Calculated properties

When wurtzite InN is calculated with PBEsol0, the calculated lowest direct band-gap energy E_dir is 1.323 eV. Experimentally, it has a band gap of 0.69 eV (wurtzite, 0 K).
When ordered ZnSn0.5Si0.5O3 (space group R3, rhombohedral) is calculated with PW91, the orientationally averaged effective hole mass (harmonic average) is 2.151 m₀.
We ran rigid-ion Morse (force field) on anatase TiO2 and found that its energy per atom referenced to the Pbcn structure is 11.59 meV per atom.
We ran DFT-PBE on InBSb2 (space group P-4m2) (-2% biaxial strain in the (001) plane) and found that its a is 4.028 Å, its lattice parameter c is 6.369 Å, its density ρ is 5.933 g/cc, its average nearest-neighbor distance is 2.476 Å, its minimum first-shell coordination distance d_min of Sb is 2.371 Å and its longest Sb–neighbour distance in the first coordination sphere is 2.371 Å.
We ran DFT (r2SCAN) on a two-dimensional crystal of ordered Mo0.75W0.25Se2 (remark: doubtful: it includes the strain energy of another functional's geometry) and found that its formation energy per atom is -0.60 eV per atom.
When Sr2TiSnO6 (space group P4/mmm, tetragonal) is calculated with DFT-PBEsol, the density ρ is 5.759 g/cc, the average nearest-neighbor distance is 2.130 Å, the a is 5.622 Å, the lattice parameter c is 3.994 Å and the average Sr-site bond length (12 nearest neighbors) is 2.816 Å.
When CoAl5 (space group P2/m) (-1% biaxial strain in the (001) plane) is calculated with DFT-PBE, the a is 4.712 Å, the lattice constant b is 2.810 Å, the lattice parameter c is 6.578 Å, the density ρ is 3.696 g/cc, the average nearest-neighbor distance is 2.614 Å and the minimum first-shell coordination distance d_min of Co is 2.559 Å.
We ran HSE06@PBE on ordered Mg0.25Zn0.75O (space group Cm, monoclinic) (+2.4% biaxial strain parallel to (100), zero out-of-plane strain) and found that its calculated band-gap energy is 2.99 eV. In experiments on Mg0.25Zn0.75O (alloy, wurtzite, P63mc), the band gap is 3.8 eV (film, 300 K, optical absorption).